Q: What does PBE give for carbon dioxide (space group No. 180) (remark: without LO-TO splitting)?
A: The highest optical phonon frequency at Γ is 1183 cm^-1.
In experiments on CO2 (alpha-CO2 (cubic), Pa-3), the highest zone-centre phonon is 2344 cm⁻¹ (film, 65 K, infrared transmission spectroscopy).

Q: What does PBEsol give for MgLa3 (space group Pm-3m) (remark: without LO-TO splitting)?
A: The highest optical phonon frequency at Γ is 175 cm^-1.

Q: What does SevenNet-0 (machine-learned potential) give for Nb4Co7Cu (space group P2/m) (remark: without LO-TO splitting)?
A: The highest optical phonon frequency at Γ is 312 cm^-1.

Task: estimate the r2SCAN result for NiSi (space group Pmmn) (at 12 GPa) (remark: without LO-TO splitting).
Answer: highest optical phonon frequency at Γ 454 cm^-1
Experiment gives NiSi (Pnma) a highest zone-centre phonon of 398 cm⁻¹ (film, Raman scattering at room temperature).

Q: What does PBE give for mercury telluride (space group No. 216) (on the lattice of CdTe) (remark: without LO-TO splitting)?
A: The highest optical phonon frequency at Γ is 101 cm^-1.
Measurements on HgTe (zinc blende, F-43m) find a highest zone-centre phonon of 116 cm⁻¹ (film, 1.5 K, resonant Raman scattering).

Q: What does SevenNet-0+D3(BJ) (machine-learned potential) give for Sc5GaN6 (space group C2/m) (remark: without LO-TO splitting)?
A: The highest optical phonon frequency at Γ is 689 cm^-1.

Q: What does PBEsol give for Al₂AsP (space group No. 160) (remark: without LO-TO splitting)?
A: The highest optical phonon frequency at Γ is 416 cm^-1.

Task: estimate the PBE result for Sn2SbIn (space group Fm-3m) (remark: without LO-TO splitting).
Answer: highest optical phonon frequency at Γ 78 cm^-1

Task: estimate the PBE result for NaLuSe₂ (space group No. 166) (on the lattice of NaLuS2) (remark: without LO-TO splitting).
Answer: highest optical phonon frequency at Γ 217 cm^-1

Task: estimate the MACE-MPA-0 (machine-learned potential) result for Sn2SrCaZr4O12 (space group I4/mmm) (remark: without LO-TO splitting).
Answer: highest optical phonon frequency at Γ 781 cm^-1

Q: What does MACE-MPA-0 (machine-learned potential) give for AgWO₃ (space group No. 221) (remark: without LO-TO splitting)?
A: The highest optical phonon frequency at Γ is 443 cm^-1.

Task: estimate the PBE+D3(BJ) result for Mg₂ZnCl₆ (space group No. 12) (+2% biaxial strain in the (100) plane, other dimensions held) (remark: without LO-TO splitting).
Answer: highest optical phonon frequency at Γ 319 cm^-1

Task: estimate the PBEsol result for ScYAl₂N₄ (space group No. 10) (remark: without LO-TO splitting).
Answer: highest optical phonon frequency at Γ 676 cm^-1

Task: estimate the PBEsol result for CdZnF4 (space group Cmmm) (remark: without LO-TO splitting).
Answer: highest optical phonon frequency at Γ 486 cm^-1

Task: estimate the PBEsol result for an isolated sheet of Mo₂Te₃S (+1.2% biaxial strain in its plane) (remark: without LO-TO splitting).
Answer: highest optical phonon frequency at Γ 374 cm^-1

Q: What does PBEsol give for rocksalt cerium monoxide (-1% biaxial strain in the (111) plane) (remark: without LO-TO splitting)?
A: The highest optical phonon frequency at Γ is 385 cm^-1.

Q: What does GFN1-xTB (tight binding) give for NbW3Se8 (space group P-6m2) (remark: without LO-TO splitting)?
A: The highest optical phonon frequency at Γ is 309 cm^-1.

Task: estimate the PBE result for gray As (space group R-3m) (remark: without LO-TO splitting).
Answer: highest optical phonon frequency at Γ 244 cm^-1
Experiment gives it a highest zone-centre phonon of 257 cm⁻¹ (A1g mode, crystalline arsenic, Raman).

Q: What does PBEsol give for ScZnInO4 (space group R3m) (remark: without LO-TO splitting)?
A: The highest optical phonon frequency at Γ is 626 cm^-1.

Q: What does PBEsol give for Ga₃AlN₄ (space group No. 156) (+2% biaxial strain in the (0001) plane) (remark: without LO-TO splitting)?
A: The highest optical phonon frequency at Γ is 740 cm^-1.

Q: What does PBEsol give for zincblende SnGe (at 6 GPa) (remark: without LO-TO splitting)?
A: The highest optical phonon frequency at Γ is 257 cm^-1.

Q: What does PBE+D3(BJ) give for α-titanium nitride bromide (space group No. 59) (-4.5% uniaxial strain along [001]) (remark: without LO-TO splitting)?
A: The highest optical phonon frequency at Γ is 635 cm^-1.

Q: What does PBE give for Zr₃Si₅C₈ (space group No. 156) (+2% uniaxial strain along [0001], other dimensions held) (remark: without LO-TO splitting)?
A: The highest optical phonon frequency at Γ is 822 cm^-1.

Q: What does PBE give for NaCl-type lanthanum monosulfide (remark: without LO-TO splitting)?
A: The highest optical phonon frequency at Γ is 252 cm^-1.

Q: What does MACE-MPA-0+D3(BJ) (machine-learned potential) give for Mg₂SnTe₃ (space group No. 71) (remark: without LO-TO splitting)?
A: The highest optical phonon frequency at Γ is 199 cm^-1.

Q: What does MACE-MPA-0 (machine-learned potential) give for CdSn₂ZnO₄ (space group No. 44) (remark: without LO-TO splitting)?
A: The highest optical phonon frequency at Γ is 516 cm^-1.

Task: estimate the PBEsol result for hexagonal Na3P (space group P63/mmc) (on the lattice of Na3As) (remark: without LO-TO splitting).
Answer: highest optical phonon frequency at Γ 210 cm^-1

Task: estimate the MACE-MPA-0 (machine-learned potential) result for TaNbC₂ (space group No. 25) (remark: without LO-TO splitting).
Answer: highest optical phonon frequency at Γ 505 cm^-1

Q: What does PBE give for a sheet of InS (-1.5% uniaxial strain in its plane, at right angles to a shortest lattice vector) (remark: without LO-TO splitting)?
A: The highest optical phonon frequency at Γ is 282 cm^-1.

Task: estimate the PET-OMat-S (machine-learned potential) result for magnesium silicide (space group No. 225) (remark: without LO-TO splitting).
Answer: highest optical phonon frequency at Γ 276 cm^-1
In the lab, it shows a highest zone-centre phonon of 266.9 cm⁻¹ (300 K, infrared-active TO mode).

Q: What does PBE+U give for MgNiF₄ (space group No. 65) (remark: without LO-TO splitting)?
A: The highest optical phonon frequency at Γ is 498 cm^-1.

Task: estimate the PBE result for a sheet of RhO2 (+2% biaxial strain in its plane) (remark: without LO-TO splitting).
Answer: highest optical phonon frequency at Γ 502 cm^-1